Calculated properties

We ran the study of adsorption in BEEF-vdW (on RPBE's structures) on an As3 C1 V5(0001) slab (space group P6₃/mcm) and found that its BEEF-vdW ensemble standard deviation of the CO adsorption energy is 0.15 eV.
We ran the study of doping limits (r2SCAN+rVV10, against HSE06's band edges) on stibioclaudetite (SbAsO3) (space group P21/c) and found that its n-type dopability limit below the conduction-band minimum (CBM) is 1.156 eV and its Fermi-level limit for hole doping, measured upward from the top of the valence band is 0.87 eV.
When Pt1 Sr2 Te1 (space group Fm3̄m) is calculated with DFT-r2SCAN, the ΔE for the lowest-energy site swap of two unlike atoms is -0.28 eV.
When ordered ZnTe₀.₅S₀.₅ (space group I4̄2d) is calculated with DFT-r2SCAN, the hydrogenic donor ionization energy ED is 21.3 meV, the hydrogenic donor radius is 33.9 angstrom and the static dielectric constant for point-charge screening is 10.0.
We ran r2SCANh on N48 Tc1 W23 (space group C222) and found that its net magnetic moment μ is 0.00 Bohr magnetons per atom.
When Ca3 Ge1 O9 Si2 (space group P1̄) is calculated with a hybrid's calculation of manganese's light (HSE06 ΔSCF on r2SCAN+U's structure, scaled to measurement), the emission energy Eem of Mn²⁺ is 1.98 eV.
When As1 Bi1 Cd2 O6 (space group Cmc2₁) (no spin) is calculated with DFT-r2SCAN, the formation energy per atom is -1.41 eV/atom.
When LSO (space group C2/c) is calculated with DFT-HSE06, the net magnetic moment μ is 0.00 Bohr magnetons per atom.
When a δ-Sb₂Te(011̄3) slab is calculated with r2SCAN+D4, the work function φ is 4.32 eV.
When Cu1 In5 Te8 (space group C2) (gap: HSE06, wavelength: 589, thickness: 500) is calculated with DFT-r2SCAN, the computed Kane parameter Ep for the transition across the lowest direct bandgap is 0.73 eV.
When Ca2 O8 V3 (space group C2/m) is calculated with DFT-HSE06, the formation energy per atom is -2.86 eV/atom.
When Ba2 O5 Y2 (space group C2/m) is calculated with an optimally tuned hybrid (PBE-based, with a spin-orbit correction), the computed Eg^dir − Eg (optimally tuned hybrid) is 0.18 eV.
When a Br5 Mn1 Rb3(100) slab (space group I4/mcm) is calculated with DFT-r2SCAN, the ionization potential is 5.64 eV.
We ran DFT-r2SCAN on Bi3 Ga1 Pd12 (space group P4/mmm) and found that its net magnetic moment μ is 0.00 Bohr magnetons per atom.
When silicon at the tellurium position in Ag1 In1 Mg2 Te4 (space group I4̄2m) is calculated with the study of a defect (r2SCAN+rVV10, along one configuration coordinate), the defect luminescence FWHM at 300 K is 0.27 eV and the Huang-Rhys factor of the defect is 12.1.
When a Bi1 Cu1 Ge1 Y2(0001) slab (space group P6₃/mmc) is calculated with DFT-r2SCAN, the surface energy is 1.26 J/m^2.